HSE predicts that Al₄SiC₄ (space group P6₃mc, hexagonal) (+3% uniaxial strain along [1-100]) has a cell parameter a of 3.338 angstrom, a unit-cell edge length c of 21.60 angstrom, a mass per unit volume of 2.991 g cm⁻³, an average nearest-neighbor distance ⟨d_NN⟩ of 1.937 angstrom, a smallest first-neighbour distance of aluminum of 1.907 angstrom and a longest Al–X distance (X = first-shell neighbor) of 2.216 angstrom. In experiments on unstrained Al4SiC4 (hexagonal, P63mc), the density is 3.03 g/cm³. In experiments on unstrained Al4SiC4 (hexagonal wurtzite-type Al4SiC4, P63mc), a = 3.281, c = 21.704 Å (single crystal, XRD and TEM).
r²SCAN gives LaRu₂SiAs (space group I4mm, tetragonal) a calculated band-gap energy of 0.00 eV.